[MACE-MPA-0+D3(BJ) (machine-learned potential)] pseudocubic Si3P4 [P-43m], +1.5% biaxial strain in the (110) plane: average volume per atom = 19 Å^3/atom
[SOGGA] ZrTi₃C₄ [Cmmm]: average DOS within approximately ±0.2 eV of the Fermi level = 0.155 states/eV per atom
[SevenNet-l3i5+D3(BJ) (machine-learned potential)] BaCaF₂ [R3̄m], +1.6% strain along [112̄0], no Poisson relaxation (remark: without LO-TO splitting): highest optical phonon frequency at Γ = 300 1/cm
[r²SCAN+rVV10] Sc₃As₂ [R3̄m]: average volume per atom = 22 Å^3/atom; vs experiment: Sc3As2 (Pnma): volume 20.49 Å³/atom (diffraction)